[r2SCAN+rVV10] Pt₂CsSe₃ (space group No. 166): volume per atom = 28 Å^3/atom
[r2SCAN+rVV10] lead monoxide (space group No. 14): volume per atom = 19 Å^3/atom; vs lab value: PbO (P4/nmm): volume = 19.84 Å³/atom (diffraction)
[DFT-HSE06] Mg2ZnAs2 (space group P3m1): volume per atom = 20 Å^3/atom
[DFT-r2SCAN] Nb2BAs (space group P-6m2): volume per atom = 16 Å^3/atom
[HSE06+D3] In2ZrS4Cl2 (space group P-3m1): volume per atom = 23 Å^3/atom
[DFT-r2SCAN] Ti₆C₂O (space group No. 162): volume per atom = 13 Å^3/atom
[DFT-r2SCAN] Ni₂CsTe₂ (space group No. 139): volume per atom = 27 Å^3/atom
[DFT-r2SCAN] Na₃Be₂N₅ (space group No. 4): volume per atom = 13 Å^3/atom
[r2SCAN+rVV10] NaSrP (space group P-62m): volume per atom = 25 Å^3/atom
[DFT-PBEsol] titanium monophosphide (space group No. 225): volume per atom = 15 Å^3/atom
[DFT-r2SCAN] Tl₂PdNa (space group No. 123): volume per atom = 23 Å^3/atom
[DFT-r2SCAN] CaLiSb (space group No. 194): volume per atom = 25 Å^3/atom
[r2SCAN+rVV10] GaSrH₅ (space group No. 129): volume per atom = 12 Å^3/atom
[DFT-r2SCAN] Cd₂ZrSc (space group No. 221): volume per atom = 22 Å^3/atom
[DFT-r2SCAN] strontium zincate (space group No. 152): volume per atom = 15 Å^3/atom; vs lab value: SrZnO2 (Pnma): volume = 13.90 Å³/atom (diffraction)
[optB86b-vdW] Tl3In2F7 (space group P312): volume per atom = 21 Å^3/atom